Calculated properties

Si5Sn [Fmm2] by DFT (r2SCAN) → lattice constant a 3.960 Å, lattice constant b 9.561 Å, lattice constant c 29.76 Å, density 3.055 g/cm³, mean distance to the nearest neighbour 2.397 Å
ordered Cd0.2Zn0.8Se [I4/mmm] by DFT (r2SCAN) → volume 19.8 Å³ per atom
Mg3Pt2 [P-3m1] by vdW-DF2 → density of states within about 0.2 eV of the Fermi level 0.378 states/eV per atom, shear modulus (Hill average) 31.56 GPa, Young's modulus (Hill average) 83.02 GPa, elastic constant C11 114.6 GPa, elastic constant C12 54.46 GPa, elastic constant C13 53.52 GPa
CLaRu2Si2Y [Cm] by DFT (r2SCAN) → density 6.598 g/cm³, mean distance to the nearest neighbour 2.266 Å, lattice constant a 11.14 Å, lattice constant b 4.104 Å, lattice constant c 7.052 Å, β of the conventional cell 129.0 °
Cl10KLiSn4 [I422], under 4.5 GPa pressure by DFT (PBEsol) (remark: doubtful: the result may have an error that comes from the set-up or the analysis) → electron effective mass 0.43 electron masses
AlNi3U2 [P6_3/mmc] by SevenNet-0 (machine-learned potential) → volume 15.3 Å³ per atom
S2Sb2Se, atomically thin sheet, biaxially strained in plane by +1.5% by DFT (r2SCAN) → electron effective mass 0.23 electron masses
ordered GeS0.25Te0.75 [R3m] by SevenNet-0 (machine-learned potential) → bulk modulus 22 GPa
HfSiTe (hafnium silicon telluride) [P4/nmm] by PET-MAD-S 1.6 (machine-learned potential) → shear modulus (Hill average) 35.89 GPa, Young's modulus (Hill average) 82.97 GPa, elastic constant C11 165.2 GPa, elastic constant C12 36.25 GPa, elastic constant C13 14.84 GPa, elastic constant C33 27.59 GPa
Ag2CaLi2Sb2 [R-3m] by PET-OMAD-S (machine-learned potential) → lowest optical phonon at the zone centre (negative if imaginary) 44.40 cm⁻¹
Nb2O7V2 [C2/m] by DFT (PBEsol) (remark: doubtful) → formation energy -2.35 eV per atom
BaSnO3 [R-3], at 5 GPa by hybrid DFT (HSE06) → calculated smallest direct gap 5.124 eV; vs expt.: BaSnO3 (cubic perovskite, Pm-3m) at ambient pressure: smallest direct gap 3.57 eV (single crystal, 300 K, STEM-EELS)
Ge3Se2Sn3Te4 [Cm] by r2SCAN+rVV10 → hole mass (harmonic mean over directions) 0.267 m_e
GeHfO8Si2 [P3], (0001) in-plane biaxial strain of -1.6% by DFT (r2SCAN) → volume 18.1 Å³ per atom
C5H11NO2 [P2_1/c], under 2 GPa pressure by r2SCAN+D3(BJ) (remark: doubtful) → hole mass (harmonic mean over directions) 3.622 m_e
ordered HfSe1.75Te0.25 [P3m1], (0001) in-plane biaxial strain of -4.5% by vdW-DF-cx → density of states within about 0.4 eV of the Fermi level 0.203 states/eV per atom
wolframite-type MgWO4 [P2/c], +1% biaxial strain in the (001) plane by r2SCAN+rVV10 (remark: doubtful) → hole mass (harmonic mean over directions) 2.509 m_e
F6LuV [Fm-3m] by DFT (PBEsol) → volume 16.7 Å³ per atom
MgN2Ti [P3m1] by DFT (r2SCAN) → formation energy -1.41 eV per atom
Co3Mo4NiRh8 [Cm], +2% biaxial strain parallel to (010), zero out-of-plane strain by DFT (PBEsol) → magnetic moment 0.14 μB per atom
inverse perovskite InNTi3, (001) in-plane biaxial strain of -1% by PET-OMat-S (machine-learned potential) → volume 14.8 Å³ per atom
NiO2Sr [Cmcm] by hybrid DFT (HSE06) (remark: doubtful: it includes the strain energy of another functional's geometry) → formation energy -1.90 eV per atom
CrInTe4 [P2/m], -1.5% [010] uniaxial strain by DFT (r2SCAN) → magnetic moment 0.00 μB per atom
ordered GaAs0.875Sb0.125 [I-42m] by SOGGA → calculated smallest direct gap 0.387 eV